DFT (r2SCAN) run on trigonal Nb-Pb compound Nb10Pb7 (space group P-31m) finished: E_form = 0.22 eV/atom
MACE-MPA-0 (machine-learned potential) run on tetragonal Au-Ni compound Au4Ni (space group I4/mmm) finished: bulk elastic modulus = 140 GPa
HSE06+D3 run on hexagonal molybdenum selenide MoSe2 (space group P-6m2), at 1 gigapascals finished: strong optical absorption onset E_onset at 10 μm⁻¹ = 2.148 eV, power reflection coefficient at 589 nm = 37.88 %, RI at 589 nm = 4.176, optical constant k at λ = 589 nm = 0.318, RI at 193 nm = 2.195, optical constant k at λ = 193 nm = 2.316 [experimental value: MoSe2 (P63/mmc) at ambient pressure: refractive index 4.22]
SCC-DFTB (tight binding) run on fcc Ag, (111) plane strained biaxially by +1.5% finished: atomic volume = 19.5 Å³/atom [experimental value: unstrained Ag (Fm-3m): volume 16.87 Å³/atom (diffraction)]
DFT (r2SCAN) run on MoWB4 (space group R3m) finished: calculated band-gap energy = 0.00 eV
hybrid DFT (HSE06) run on CsPbBr3 (space group P4/mbm), -3% uniaxial strain along [001], other dimensions held finished: ⟨dNN⟩ = 3.110 angstrom, shortest Cs–X distance (X in the first shell) = 3.701 angstrom, maximum first-shell bond length around cesium = 4.136 angstrom
PET-OMAD-S (machine-learned potential) run on rhombohedral Al2Ga6P5Sb3 (space group R3m) finished: shear modulus (VRH average) = 33.62 GPa, VRH-averaged elastic modulus E = 86.00 GPa, elastic constant C11 = 110.8 GPa, elastic constant C12 = 42.18 GPa, elastic constant C13 = 36.46 GPa, elastic constant C33 = 133.5 GPa
hybrid DFT (HSE06) run on tetragonal titanium telluride TiTe3 (space group P4/mmm), with the lattice vectors of SnTe3 (remark: doubtful) finished: magnetization M = 0.44 μB per atom
DFT-PBEsol run on tetragonal TlHBr2 (space group I4/mcm) finished: elastic Debye temperature θD = 125.6 K
SevenNet-0 (machine-learned potential) run on hexagonal plutonium fluoride PuF3 (space group P63/m) finished: lowest optical-branch frequency at the BZ center (negative for an imaginary mode) = 62.65 cm-1
r2SCAN+D3(BJ) run on trigonal V2WS2Se4 (space group P3m1), spin-restricted finished: calculated band-gap energy = 0.00 eV
PET-OMAD-S (machine-learned potential) run on cubic Nb-Mo compound NbMo (space group Pm-3m), -1% uniaxial deformation along [110] (remark: without LO-TO splitting) finished: highest phonon wavenumber at q = 0 (without LO–TO splitting) = 249 cm-1